In3Al2P5 [R3m, rhombohedral] / DFT-PBE / formation energy: -0.4 eV/atom
Co (cobalt) [Fd-3m, cubic], (001) face, thickness t = 6.0 Å / DFT-PBE / mean distance to the nearest neighbour: 2.312 Å / distance between the film's outermost nuclei: 4.839 Å / shortest distance between two atoms: 2.187 Å
MgAl2 [P-3m1] / DFT-r2SCAN (remark: doubtful) / density of states within about 0.4 eV of the Fermi level: 0.347 states/eV per atom
IrPtGe2(010) [Pmc21, orthorhombic], thickness t = 18.8 Å / DFT-PBE / density of states within about 0.2 eV of the Fermi level: 0.201 states/eV per atom
Na3As-type sodium antimonide(0001), thickness t = 9.5 Å / PBE+D3(BJ) / ionization potential: 2.9 eV [observed: Na3Sb (P63/mmc): ionisation energy = 3.1 eV (film, effective photoemission threshold of photocathode)]
HfGeO4 (hafnium germanate) [Cmmm, orthorhombic] / DFT-PBE / mean electronic relative permittivity: 4.708 / long-wavelength refractive index (mean over directions): 2.170
Pb5SSe4 [Immm, orthorhombic] / PW91 / calculated widest gap near the Fermi level: 0.394 eV / calculated gap between filled and empty levels: 0.394 eV
SrZnAlSi2 [P3m1, trigonal] / DFT-r2SCAN / density of states within about 0.2 eV of the Fermi level: 0.355 states/eV per atom
HfSn2S2Se4 [Cm, monoclinic] / r2SCAN+D3(BJ) / mean distance from Sn to its 6 nearest neighbours: 2.653 Å / mean distance from Hf to its 6 nearest neighbours: 2.656 Å
B2 MgLi(110), thickness t = 9.7 Å / PET-OMat-S (machine-learned potential) / surface energy: 0.6 J/m2
Li4NH [I41/a] / DFT-r2SCAN / calculated smallest direct gap: 2.852 eV
MgZn3O4(010) [Cm, monoclinic], thickness t = 8.1 Å / DFT-PBEsol / electron affinity: 4.2 eV
BiSbSeTe2 [R3m, rhombohedral] / PBE+D3(BJ) / shear modulus (Hill average): 24.57 GPa / Young's modulus (Hill average): 60.91 GPa / elastic constant C11: 82.85 GPa / elastic constant C12: 20.03 GPa / elastic constant C13: 26.38 GPa / elastic constant C33: 48.30 GPa
CrAlB3(010) [Cm, monoclinic], thickness t = 8.8 Å / DFT-PBEsol (remark: doubtful) / work function: 4.4 eV
1T-Nb2CS2 [P-3m1] / PBE+D3(BJ) / lattice constant a: 3.241 Å / lattice constant c: 8.438 Å / density: 5.668 g/cm³ / mean distance to the nearest neighbour: 2.324 Å / mean spacing of the layers: 8.438 Å [observed: a = 3.269, c = 8.547 Å (diffraction)]
Zr5C2N3 [C2/m, monoclinic] / DFT-PBEsol / lattice constant a: 10.30 Å / lattice constant b: 4.595 Å / lattice constant c: 7.283 Å / density: 7.112 g/cm³ / mean distance to the nearest neighbour: 2.288 Å / β of the conventional cell: 135.0 °
BaSrCu4O4 [I-4m2] / SevenNet-l3i5 (machine-learned potential) / transverse speed of sound in a polycrystal: 2.035 km/s / elastic Debye temperature: 269.7 K
Ni3Ga4(001) [C2/m, monoclinic], thickness t = 13.7 Å / r2SCAN+rVV10 / work function: 4.5 eV
Sn3S2Se4 [C2/m, monoclinic] / PBE+D3(BJ) / lattice constant a: 19.62 Å / lattice constant b: 3.788 Å / lattice constant c: 5.955 Å / density: 5.524 g/cm³ / mean distance to the nearest neighbour: 2.653 Å / β of the conventional cell: 90.00 °
Li4Ag4S3O [Imm2, orthorhombic] / DFT-PBE / mean distance from S to its 6 nearest neighbours: 2.439 Å
CuPt-ordered In2PAs [R3m, rhombohedral], tin substitutional on indium (Sn_In) (next to 3 As and 1 P), site fraction 1/14 / DFT-PBE (remark: doubtful) / substitution energy: 0.5 eV
MoSeTe [R3m, rhombohedral], freestanding sheet, 2 ML / DFT-PBEsol (remark: doubtful) / electron affinity: 4.7 eV
B2 VFe(110), thickness t = 6.0 Å / DFT-PBEsol / mean distance to the nearest neighbour: 2.399 Å / distance between the film's outermost nuclei: 4.128 Å / shortest distance between two atoms: 2.323 Å
AlMo3C2N2 [P-3m1, trigonal], oxygen substitutional on nitrogen (O_N), doped with 25% oxygen / DFT-PBEsol / density of states within about 0.4 eV of the Fermi level: 0.255 states/eV per atom
ScAl [R-3m, rhombohedral], cadmium substitutional on aluminum (Cd_Al), (111)-oriented, in-plane biaxial strain of +4.5%, 1 of 16 sites doped / DFT-r2SCAN / substitution energy: 0.1 eV
L10 NiFe [P4/mmm] / DFT-PBE / lattice constant a: 2.518 Å / lattice constant c: 3.572 Å / density: 8.397 g/cm³ / mean distance to the nearest neighbour: 2.518 Å / shortest distance between two atoms: 2.518 Å [observed: a = 2.533, c = 3.582 Å (tetrataenite, tetraauricupride type, primitive tetragonal cell, Z=1); NiFe (tetrataenite, P4/mmm): density = 8.275 g/cm³ (calculated from cell)]
ScGaO3 [R3c, rhombohedral] / GW (G0W0 from PBEsol) / calculated band gap: 5.6 eV
HfSnO4 [Cmmm, orthorhombic] / AM05 / calculated widest gap near the Fermi level: 2.287 eV / calculated gap between filled and empty levels: 2.287 eV
K2PtC2 [P-3m1], N substituting for C, 1 in 12 / PET-OMAD-S+D3(BJ) (machine-learned potential) / substitution energy: -1.4 eV
Sn3GeSi2N8 [Pm, monoclinic] / DFT-PBEsol (remark: doubtful) / hole mass (harmonic mean over directions): 5.218 m_e
InGaSSe, neutral missing sulfur atom (v_S) in a sheet, supercell of 36 atoms / DFT-PBEsol (remark: doubtful) / ionization potential: 5.5 eV
HfSn3Si2Ge2O16 [Pmm2] / DFT-PBEsol / volume: 10 Å³/atom